Simulation summary

When F<sub>6</sub>MgTi (Fm-3m) is calculated with DFT-PBEsol, the polycrystalline shear modulus in the Voigt-Reuss-Hill approximation is 42.10 GPa, the Young's modulus E in the Hill approximation is 108.1 GPa, the stiffness matrix element C11 is 205.2 GPa, the stiffness matrix element C12 is 22.61 GPa and the stiffness matrix element C44 is 23.58 GPa.
When MoSSe<sub>3</sub>Ti (P3m1) (+0.8% equibiaxial strain in (0001)) is calculated with vdW-DF-cx, the near-Fermi-level density of states (DOS, window half-width ≈ 0.2 eV) is 0.354 states/eV per atom.
When Au<sub>2</sub>Pt (C2/m) (uniaxially strained by +1.2% along [100]) is calculated with DFT-HSE06, the average volume per atom is 17 Å^3/atom.
When MgS<sub>3</sub>Zn<sub>2</sub> (R3m) (keeping the CdZn<sub>2</sub>S<sub>3</sub> lattice) is calculated with DFT-HSE06, the computed energy band gap is 3.5 eV.
We ran BLYP on GeIr (P4/nmm) and found that its average volume per atom is 17 Å^3/atom. Measurements on GeIr (Pnma) find a volume of 15.37 Å³/atom (diffraction).
We ran DFT-r2SCAN on IrRu<sub>3</sub> (Pmm2) (keeping the Ru<sub>3</sub>Ni lattice) and found that its ⟨d<sub>NN</sub>⟩ is 2.588 angstrom and its Ir-site bond length averaged over the 12 nearest neighbours is 2.631 angstrom.
We ran PET-MAD-S 1.6 (machine-learned potential) on Al<sub>2</sub>As<sub>2</sub>InP (I-4m2) and found that its ΔH<sub>f</sub> is -0.5 eV atom⁻¹.
When Al<sub>4</sub>NP<sub>3</sub> (P-43m) is calculated with DFT-HSE06 (remark: doubtful: it includes the strain energy of another functional's geometry), the enthalpy of mixing ΔH<sub>mix</sub> from the F-43m end members AlP and AlN is 192.9 meV per atom.
We ran DFT (LDA) on GaN<sub>4</sub>Sc<sub>2</sub>Y (Cmmm) (-2.4% biaxial strain parallel to (001), zero out-of-plane strain) and found that its computed minimum vertical band gap is 0.232 eV.
We ran DFT-PBEsol on F<sub>6</sub>HgPd (R-3) and found that its effective mass of electrons is 2.76 m₀.
We ran DD-r2SCANH on anatase-type O<sub>2</sub>Zr and found that its computed minimum vertical band gap is 6.894 eV. When O2Zr (monoclinic, P21/c) is measured, the smallest direct gap is 5.3 eV (electron energy loss spectroscopy).
When BaLaSi<sub>2</sub>Zn<sub>2</sub> (P-3m1) (+1% equibiaxial strain in (0001)) is calculated with DFT-PBEsol (remark: without LO-TO splitting), the highest Γ-point phonon frequency is 295 1/cm.
We ran DFT (LDA) on CNb<sub>2</sub>Ta (P6<sub>3</sub>/mmc) and found that its near-Fermi-level density of states (DOS, window half-width ≈ 0.2 eV) is 0.947 states/eV per atom.
When AlGa<sub>2</sub>PSb<sub>2</sub> (I-4m2) is calculated with PET-OMat-S (machine-learned potential), the lowest zone-center optical phonon frequency (negative if imaginary) is 30.39 1/cm.
We ran HSE03+SOC on Ga<sub>5</sub>In<sub>2</sub>N<sub>7</sub> (I-4m2) and found that its computed minimum vertical band gap is 1.664 eV.
When Ti4S2Se5Te (P3m1) is calculated with rVV10, the lowest zone-center optical phonon frequency (negative if imaginary) is 19.33 1/cm.